Computed values

Task: estimate the r2SCANh result for Li₄Cu₂Se₃ (C2/m, No. 12).
Answer: formation energy -1.02 eV per atom

Q: What does r²SCAN give for LaCuBiSb (P4/nmm)?
A: The formation energy is -0.77 eV per atom.

Task: estimate the r²SCAN result for LiMn₂CuAs₂ (P4/nmm, No. 129).
Answer: formation energy -0.43 eV per atom

Q: What does r²SCAN give for NaLiS₂O₇ (P1, No. 1)?
A: The formation energy is -1.73 eV per atom.

Q: What does r2SCAN+rVV10 give for S₂Br₂ (Aea2, No. 41)?
A: The formation energy is -0.05 eV per atom.

Task: estimate the GGA-PBE result for LaCuO₂ (Pnnm, No. 58).
Answer: formation energy -2.22 eV per atom

Q: What does r2SCAN+U give for NaVO3 (I41)?
A: The formation energy is -2.18 eV per atom.
As measured, NaVO3 (phase not stated) has a formation enthalpy of -2.373 eV/atom (monoclinic).

Task: estimate the r2SCAN+rVV10 result for LiVO₃ (Pnma, No. 62).
Answer: formation energy -2.53 eV per atom

Task: estimate the r²SCAN result for NaFePdF₆ (P312, No. 149).
Answer: formation energy -2.29 eV per atom

Task: estimate the r²SCAN result for Cs₂HgSn (P4̄m2, No. 115).
Answer: formation energy -0.27 eV per atom

Q: What does r2SCAN+U give for Ba₂TiReO₆ (Cmcm, No. 63)?
A: The formation energy is -2.92 eV per atom.

Q: What does GGA-PBE give for Zr₂TiO₃ (P6̄2m, No. 189)?
A: The formation energy is -2.59 eV per atom.

Task: estimate the r2SCAN+U result for Ag3FeO4 (C2/m).
Answer: formation energy -0.65 eV per atom

Task: estimate the r²SCAN result for SrMnAs2 (Pnma).
Answer: formation energy -0.94 eV per atom

Q: What does r²SCAN give for CrO(OH)₂ (P1, No. 1)?
A: The formation energy is -1.53 eV per atom.

Task: estimate the r²SCAN result for NaSc(CO3)2 (R-3) (no spin).
Answer: formation energy -2.25 eV per atom

Q: What does r²SCAN give for Mn4Pd5Sn4 (P-43m)?
A: The formation energy is -0.41 eV per atom.

Task: estimate the GGA-PBE result for Y₂Ti₅GaGe₂ (I4/mmm, No. 139).
Answer: formation energy -0.54 eV per atom

Q: What does r²SCAN give for LiIr₂Sn (Fm3̄m, No. 225)?
A: The formation energy is -0.30 eV per atom.

Q: What does GGA-PBEsol give for Ni₂TiSn (Fm3̄m, No. 225)?
A: The formation energy is -0.48 eV per atom.
Experimentally, it has a formation enthalpy of -187 kJ/mol (298 K, direct reaction calorimetry).

Task: estimate the r2SCAN+U result for Rb₃Mn₂Cl₇ (I4/mmm, No. 139).
Answer: formation energy -1.98 eV per atom

Q: What does HSE give for Cu₂GaBS₄ (I4̄2m, No. 121)?
A: The formation energy is -0.55 eV per atom.

Q: What does r²SCAN give for NaSr4B3N6 (Im-3m)?
A: The formation energy is -1.26 eV per atom.

Q: What does r2SCAN+U+rVV10 give for MnSnF6 (R-3)?
A: The formation energy is -2.85 eV per atom.

Task: estimate the GGA-PBE result for RbGd₂F₇ (C2/m, No. 12).
Answer: formation energy -3.82 eV per atom

Task: estimate the r2SCAN+rVV10 result for PtI₃Cl (Pc, No. 7).
Answer: formation energy -0.29 eV per atom

Task: estimate the r2SCAN+rVV10 result for CsLi₂Br₃ (Cmc2₁, No. 36).
Answer: formation energy -1.84 eV per atom

Q: What does r²SCAN give for CdPd₂F₆ (Pmn2₁, No. 31)?
A: The formation energy is -1.70 eV per atom.

Task: estimate the r²SCAN result for ordered Na₀.₄Li₀.₆N₃ (C2/m, No. 12).
Answer: formation energy -0.14 eV per atom

Task: estimate the r2SCAN+rVV10 result for K3NiO3 (C2/m).
Answer: formation energy -1.39 eV per atom

Q: What does r²SCAN give for CoCuBe₄ (F4̄3m, No. 216)?
A: The formation energy is -0.12 eV per atom.

Q: What does HSE give for tetragonal Ruddlesden-Popper Sr₃Hf₂O₇ (I4/mmm, No. 139)?
A: The formation energy is -3.32 eV per atom.